monoclinic AuSbTe (C2/c, monoclinic)
functional: r²SCAN+rVV10
total magnetic moment per atom: 0.00 μB per atom

alpha-sodium carbonate
functional: r²SCAN+rVV10
ΔE<sub>f</sub>: -1.88 eV atom⁻¹
experiment: Na2CO3 (C2/m): formation enthalpy = -1130.7 kJ/mol (298.15 K)

orthorhombic ZnLaCsS<sub>3</sub> (Cmcm, orthorhombic)
functional: G0W0 from r²SCAN (with r²SCAN's spin-orbit coupling added)
calculated min. direct gap (G0W0, incl. SOC): 4.22 eV
lowest direct bandgap relative to the fundamental bandgap (one-shot GW with spin-orbit interaction): 0.00 eV

In3GaP4 (P-43m)
functional: HSE06
calculated minimum direct energy gap: 1.58 eV
calculated electronic band gap E<sub>g</sub> with SOC included: 1.54 eV
experiment: In0.75Ga0.25P (P63mc): band gap = 1.6 eV (nanostructure, 10 K, photoluminescence assigned to band-to-band emission)

orthorhombic zinc silicon nitride, (320) slab
functional: r²SCAN+rVV10
remark: may be polar
surface energy σ: 2.61 J/m^2

Sr2LaBiO6 (P21/c), (11-3) surface
functional: r²SCAN+rVV10
remark: about 0.8 eV less on a face of like energy
electron affinity E<sub>ea</sub> calculated with a semilocal XC functional: 3.24 eV
semilocal ionization energy: 5.78 eV

tetragonal Sr<sub>15</sub>Ge<sub>16</sub>IrO<sub>48</sub> (I-42m, tetragonal)
functional: r2SCAN
shear modulus μ: 118 GPa
Young's modulus (Y): 293 GPa

orthorhombic Bi<sub>4</sub>Ba<sub>3</sub>Li<sub>4</sub> (Immm, orthorhombic)
functional: r2SCAN
incompressibility: 30 GPa

monoclinic BiLu<sub>15</sub>O<sub>16</sub>Se<sub>8</sub> (Cm, monoclinic)
functional: r²SCANh
ΔE<sub>f</sub>: -3.23 eV atom⁻¹

monoclinic manganese metagermanate (MnGeO<sub>3</sub>) (C2/c, monoclinic)
functional: r²SCAN+U+rVV10
crystallographic density D<sub>x</sub>: 4.95 g/cm^3
experiment: MnGeO3 (orthopyroxene (enstatite type), Pbca): density = 4.777 g/cm³ (X-ray lattice constants)

orthorhombic Zn<sub>2</sub>CdSe<sub>2</sub>S (Cmc2<sub>1</sub>, orthorhombic), start: HSE06
functional: G0W0 from HSE06
lowest direct HSE06+G0W0 bandgap: 2.89 eV
difference between the lowest direct and fundamental band gaps (E<sub>dir</sub> − E<sub>g</sub>) from G₀W₀ on top of HSE06: 0.00 eV

tetragonal In<sub>2</sub>Ba<sub>3</sub>O<sub>5</sub>F<sub>2</sub> (I4/mmm, tetragonal)
functional: r2SCAN
cell volume per atom: 16.7 A^3/atom